| compound | space group | case | observed | method | remark | ionization energy [eV] |
|---|---|---|---|---|---|---|
| stishovite (O2Si) | - | (100) surface plane, 10.6 Å thin film | O2Si (amorphous): ionisation energy = 9.4 eV | r²SCAN | - | 9.07 |
| wurtzite MgS | P63mc | (10-10) surface, 3.5 Å film | - | HSE06@PBE | - | 7.12 |
| ZrS2 | P21/c | (010) surface, 9.5 Å film | ZrS2 (P-3m1): ionisation energy = 6.9 eV (single crystal, (001) face, photoemission threshold) | PBE | - | 4.12 |
| AlN(110) surface | F-43m | 9.3 Å thin film | AlN (P63mc): ionisation energy = 9.5 eV (air-exposed epitaxial film, unchanged after sputter and anneal, synchrotron ARUPS) | PBEsol | - | 5.73 |
| As2Te3 | - | ultrathin sheet | - | rSCAN | - | 4.89 |
| Cd2SeTe | R3m | (11-20) surface, 8.9 Å film | - | HSE06@PBE | - | 5.93 |
| Hf2S2Se4Zr | - | ultrathin sheet | - | PBE | - | 5.71 |
| AsB | P63/mmc | ultrathin sheet, layer count 2 | - | rev-vdW-DF2 | - | 5.15 |
| GeSSeSn | - | ultrathin sheet | - | rev-vdW-DF2 | - | 4.95 |
| baddeleyite-type NbNO | P21/c | (001) surface, 10.2 Å film | - | PBE | - | 6.80 |
| Sc3InN4 | R-3m | (11-20) surface, 8.1 Å film | - | PBE | - | 3.72 |
| Ga6SeTe5 | - | ultrathin sheet | - | PBEsol | doubtful | 5.38 |
| GeSi(11-20) surface | P3m1 | film thickness: 7.8 Å, termination: H | - | PBE | - | 4.58 |
| Ge2Pt3(100) surface | Cmcm | 3.5 Å thin film | - | PBE | - | 4.99 |
| BiGeSbSe4 | - | ultrathin sheet | - | PBEsol | doubtful | 5.62 |
| W2SSe3 | C2/m | sheet, 1 layer | - | HSE06@PBE | doubtful | 5.22 |